First-principles data

Formula  Symmetry  System  Theory  Remark  Result  experiment
tetragonal Pd5YInAsP  P4mm, tetragonal  -  MACE-MPA-0 (machine-learned potential)  -  elastic modulus C44 25.89 GPa; Poisson's ratio (Voigt–Reuss–Hill average) 0.383; longitudinal wave velocity of the polycrystalline aggregate 4.002 km/s; S-wave velocity of the polycrystalline material 1.742 km/s; θ_D^el 228.0 K  -
orthorhombic BiLu5Se4  Immm, orthorhombic  -  r²SCAN  -  mean density of states in a window of roughly ±0.2 eV centred on E_F 0.416 states/eV per atom  -
monoclinic NbTiSe4  C2/m, monoclinic  -  PBEsol  -  ρ 5.392 g/cm³; mean NN distance 2.490 angstrom; a 15.09 angstrom; lattice constant b 5.069 angstrom; unit-cell edge length c 7.784 angstrom; lattice angle β of the conventional cell 109.1 degrees  -
orthorhombic SnAg2BeTe4  Fmm2, orthorhombic  -  r2SCAN-L  -  mean density of states in a window of roughly ±0.4 eV centred on E_F 0.225 states/eV per atom  -
hexagonal CuLuO2  P6_3/mmc, hexagonal  -  r²SCAN  doubtful  hole conductivity effective mass (directional harmonic mean) 4.769 m₀  -
orthorhombic hafnium silicate (HfSiO4)  Cmmm, orthorhombic  +2.4% (010) biaxial strain, out-of-plane dimension fixed  HSE06  doubtful: two programs disagree under PBEsol  energy difference ΔE with respect to the unstrained lattice 27.73 meV per atom  -
cubic Ni8N  Fm-3m, cubic  -  PBEsol  -  a 7.119 angstrom; ρ 8.902 g/cm³; mean NN distance 1.984 angstrom; distance from nitrogen to the closest atom in its first coordination shell 1.832 angstrom; first-shell N bond distance (max.) 1.832 angstrom  Ni8N (Fm-3m): a = 7.25 Å (film, electron diffraction)
hexagonal Ni3PtGe2  P-6m2, hexagonal  -  PBEsol  -  mean density of states in a window of roughly ±0.2 eV centred on E_F 0.612 states/eV per atom  -
Co3AgPd2Sb6  R-3  -  r²SCAN  -  mean density of states in a window of roughly ±0.4 eV centred on E_F 0.594 states/eV per atom  -
Sr2Sc2O5  P4/mmm  -0.75% biaxial strain in the (100) plane  PBEsol  -  calculated smallest direct gap 2.071 eV  -
orthorhombic AuLaO3  Ama2, orthorhombic  -  TM  -  formation energy -1.99 eV atom⁻¹  -
stibivanite (Sb2VO5)  C2/c, monoclinic  ferromagnetic (001) planes stacked antiferromagnetically  HSE06  doubtful: it includes the strain energy of another functional's geometry  ΔE with respect to the FM-initialized state -4.83 meV per V atom  -
monoclinic AuAgS2  C2/m, monoclinic  -  PBEsol+D3(BJ)  -  mean density of states in a window of roughly ±0.2 eV centred on E_F 0.173 states/eV per atom; average v_F 4.737 10⁵ m/s  -
hcp indium  P6_3/mmc, hexagonal  -  LDA  -  mean density of states in a window of roughly ±0.2 eV centred on E_F 0.464 states/eV per atom; average v_F 13.65 10⁵ m/s  -
trigonal WRhBaO6  P312, trigonal  -  optPBE-vdW  -  formation energy -2.13 eV atom⁻¹  -
FeAg3C6N6  P-31m  -  WC  -  mean density of states in a window of roughly ±0.4 eV centred on E_F 0.376 states/eV per atom; degree of spin polarisation around E_F -54.81 %; maximum local spin moment 0.690 μ_B  -
tetragonal Al4NiCuMo10  I-42m, tetragonal  -  SevenNet-0 (machine-learned potential)  without LO-TO splitting  highest phonon wavenumber at q = 0 (without LO–TO splitting) 322 cm^-1  -
hexagonal VNiSb2  P6_3/mmc, hexagonal  -  BEEF-vdW  -  mean density of states in a window of roughly ±0.2 eV centred on E_F 0.735 states/eV per atom  -
cubic AsTe  Fm-3m, cubic  [001]–[110] shear strain: +3.6%  LDA  doubtful: the k-mesh, or the interpolation on it, may be too coarse  energy difference ΔE with respect to the unstrained lattice 0.467 meV per atom; shear stress 0.264 GPa  -
monoclinic InZr2Se4  P2/m, monoclinic  -  BLYP  -  mean density of states in a window of roughly ±0.2 eV centred on E_F 0.407 states/eV per atom  -
rhombohedral sulfur  -  at a pressure of 1 GPa  HLE17  -  electron effective mass m* 1.35 m₀  -
tetragonal AlLuZnTe4  I-4, tetragonal  -  PBEsol  -  elastic modulus C13 24.00 GPa; elastic modulus C33 26.70 GPa; elastic modulus C44 15.01 GPa; Poisson's ratio (Voigt–Reuss–Hill average) 0.367; longitudinal wave velocity of the polycrystalline aggregate 2.530 km/s; S-wave velocity of the polycrystalline material 1.161 km/s  -
rhombohedral Ga4CuCo2Ir  R-3m, rhombohedral  -  PBEsol+DMFT  -  max. long-lived d moment (PM state) 0.276 μ_B; maximum instantaneous local moment of a d shell 1.391 μ_B; quasi-particle mass in units of the bare band mass 1.391  -
triclinic ZnCaBaSe3  P1, triclinic  P1 ordered phase, 67% dissimilar pairs  r²SCAN  -  atomic volume 28.8 A^3/atom  -
tetragonal AlMg2LiSe4  I-4, tetragonal  -  r²SCAN  doubtful  hole conductivity effective mass (directional harmonic mean) 0.672 m₀  -
Sc2Ni2Ge3  Cmcm  -  PBEsol  -  atomic volume 15.4 A^3/atom  -
trigonal CuCa2SrSi2O8  P-3m1, trigonal  -  PBEsol  -  mean density of states in a window of roughly ±0.4 eV centred on E_F 0.182 states/eV per atom; degree of spin polarisation around E_F -96.17 %; maximum local spin moment 0.687 μ_B  -
tetragonal BiGa2Ir4Nb4Sb  I-4, tetragonal  -  PBEsol  -  calculated energy band gap 0.35 eV  -
tetragonal NiIrSi  P4/nmm, tetragonal  -  PET-OMat-S (machine-learned potential)  without LO-TO splitting  highest phonon wavenumber at q = 0 (without LO–TO splitting) 455 cm^-1  -
orthorhombic In3Zr2Sc  Cmmm, orthorhombic  -  r²SCAN  -  a 4.463 angstrom; lattice constant b 13.42 angstrom; unit-cell edge length c 4.410 angstrom; ρ 7.187 g/cm³; mean NN distance 3.137 angstrom; distance from scandium to the closest atom in its first coordination shell 3.137 angstrom  -
tetragonal Co4TiGe3  I4/mmm, tetragonal  -  optB86b-vdW+SOC  -  net magnetic moment μ 0.32 Bohr magnetons per atom  -
LiAgSO4  I-4  -  MACE-MPA-0 (machine-learned potential)  -  atomic volume 14.8 A^3/atom  -